First-principles data

Calculations on VOS (Cmmm) with GGA-PBEsol yield a volume of 12.8 Å³/atom.
Calculations on Na4AsBr (I4/mmm) (-2% equibiaxial strain in (001)) with vdW-DF-C09 yield a volume of 27.1 Å³/atom.
With SCAN, we obtain for Zr3W3Al2C4 (P3m1) a volume of 13.6 Å³/atom.
As measured, NaO (P-62m) has a volume of 12.40 Å³/atom (diffraction). Calculations on NaO (Immm) with PET-MAD-S 1.6+D3(BJ) (machine-learned potential) yield a volume of 12.5 Å³/atom.
Calculations on HfNbO4 (I4_1/amd) (+0.75% equibiaxial strain in (100)) with PET-OMAD-S (machine-learned potential) yield a volume of 10.5 Å³/atom.
With GFN1-xTB (tight binding), we obtain for Cu4ClI3 (Cm) (at a pressure of 1 GPa) a volume of 27.0 Å³/atom.
Calculations on NbCrN2 (P-6m2) with MS2 yield a volume of 9.6 Å³/atom.
Calculations on Ti2V2S7Se (Pm) with PBE+D3(BJ) yield a volume of 17.7 Å³/atom.
With GGA-PBE, we obtain for Zr2Ti3N5 (C2/m) (+0.75% biaxial strain in the (001) plane) a volume of 10.8 Å³/atom.
With GGA-PBE, we obtain for SrPd2PAs (P4mm) a volume of 19.6 Å³/atom.
Calculations on NbW2Mo (Pm) (-0.75% uniaxial strain along [100]) with GGA-PBE yield a volume of 16.4 Å³/atom.
Calculations on NiCuAl2 (P4/mmm) with GGA-PBE yield a volume of 12.7 Å³/atom.
Calculations on SrZrZn4Sb4 (P2/m) with GGA-PBEsol yield a volume of 24.2 Å³/atom.
Experimentally, unstrained TiO2 (I41/amd) has a volume of 11.36 Å³/atom (diffraction). Calculations on anatase (TiO2) (-1.6% equibiaxial strain in (100)) with GFN1-xTB (tight binding) yield a volume of 10.0 Å³/atom.
Calculations on Ba3ZrSn2O9 (P4/mmm) ([001] axis strained uniaxially by -0.5%) with PET-OMat-S+D3(BJ) (machine-learned potential) yield a volume of 14.6 Å³/atom.
With PET-OMAD-S (machine-learned potential), we obtain for TaNbO5 (P21/m) (at 4 GPa) a volume of 13.6 Å³/atom.
With PET-OMat-S (machine-learned potential), we obtain for CuAuBr2 (R-3m) a volume of 21.8 Å³/atom.
Calculations on Ba2TiSnO6 (Pmm2) (-0.75% equibiaxial strain in (001)) with MACE-MPA-0 (machine-learned potential) yield a volume of 13.9 Å³/atom.
Calculations on HfZrGe2Se8 (C222) with GGA-PBEsol yield a volume of 27.2 Å³/atom.
In experiments on TaVO5 (Pnma) at ambient pressure, the volume is 16.19 Å³/atom (diffraction). Calculations on TaVO5 (I4mm) (at a pressure of 4 GPa) with GGA-PBEsol yield a volume of 16.4 Å³/atom.
With GGA-PBEsol, we obtain for Co2Cu2Al (Imm2) a volume of 11.3 Å³/atom.
Calculations on InGa2BP4 (P3m1) (P3m1 configuration, 10% heteroatomic pairs) with PET-MAD-S 1.6 (machine-learned potential) yield a volume of 19.3 Å³/atom.
Calculations on Mo3SnS4Se4 (Pmm2) with vdW-DF-cx yield a volume of 20.8 Å³/atom.
With CHGNet 0.3.0 (machine-learned potential), we obtain for hexagonal Na3Bi (P63/mmc) a volume of 32.7 Å³/atom.
Experiment gives Pd2Si (P-62m) at ambient pressure a volume of 13.94 Å³/atom (diffraction). With AM05, we obtain for Pd2Si (P6_3/mmc) (at a pressure of 3 GPa) a volume of 13.6 Å³/atom.
With PW91, we obtain for Ba2ZrPbO6 (P4/mmm) ([001] axis strained uniaxially by -1.5%) a volume of 15.8 Å³/atom.
With PET-OMat-S (machine-learned potential), we obtain for AuMnV2O7 (C2) a volume of 13.7 Å³/atom.
Calculations on In4GaP2As3 (Imm2) with MACE-MPA-0 (machine-learned potential) yield a volume of 27.3 Å³/atom.
With optB88-vdW, we obtain for Zn6SSe3Te2 (P3m1) (at 4.5 GPa) a volume of 23.0 Å³/atom.
With rigid-ion Morse (force field), we obtain for Sr2ZrTiO6 (Amm2) (at a pressure of 4 GPa) (remark: doubtful) a volume of 13.0 Å³/atom.
Calculations on WMoSi4 (C2/m) with DFT-LDA yield a volume of 13.1 Å³/atom.
Calculations on MoPtSe2Te2 (P3m1) with rev-vdW-DF2 yield a volume of 23.9 Å³/atom.